| crystal | symmetry | method | volume [Å3/atom] | expt. |
|---|---|---|---|---|
| HfPdAu2 | Pmmn | r2SCAN meta-GGA | 17.2 | - |
| VB2O4 | P21/c | r2SCAN+U+rVV10 | 8.3 | - |
| K3BrCl2 | P-3m1 | optB86b-vdW | 32.0 | - |
| CsK(BH4)2 | R-3m | r2SCAN meta-GGA | 14.0 | - |
| tetragonal zirconium trialuminide | - | r2SCAN meta-GGA | 17.2 | volume = 17.28 Å³/atom (diffraction) |
| Dy2GeO5 | C2/c | r2SCAN+rVV10 | 13.7 | - |
| BiRhTe | P213 | HSEsol | 22.5 | - |
| Sc2RuAl3 | P63/mmc | r2SCAN+rVV10 | 17.1 | - |
| LiZr2S4 | Fd-3m | r2SCAN+rVV10 | 21.0 | - |
| Ca2TeSe | R3m | r2SCAN+rVV10 | 39.0 | - |
| Fe4Ni | Fmmm | r2SCAN meta-GGA | 11.5 | - |
| Sm3Cu4Ge4 | Immm | r2SCAN meta-GGA | 18.2 | - |
| NaCd2 | P6/mmm | DFT (PBEsol) | 23.0 | - |
| Y5CuS4 | I4/m | HSE06 hybrid DFT | 21.4 | - |
| Zn5TeSe4 | I-4m2 | r2SCAN+rVV10 | 23.5 | - |
| Mn5As4 | Cmc21 | r2SCAN meta-GGA | 17.3 | - |
| Cs3VF8 | P63mc | r2SCANh | 19.2 | - |
| NaAuGe | Pnma | r2SCAN meta-GGA | 20.2 | NaAuGe (Imm2): volume = 20.09 Å³/atom (diffraction) |
| L10 NiCu | P4/mmm | r2SCAN meta-GGA | 10.9 | - |
| Cd2SiO4 | R-3 | HSE06 hybrid DFT | 15.4 | - |
| Ca4Rh3 | I-43d | r2SCAN meta-GGA | 22.6 | - |
| Sc5Tl4 | P63/mcm | r2SCAN meta-GGA | 23.3 | - |
| PdPtTe | P4/nmm | r2SCAN+rVV10 | 18.7 | - |
| TiVGaC | P63mc | r2SCAN meta-GGA | 12.6 | - |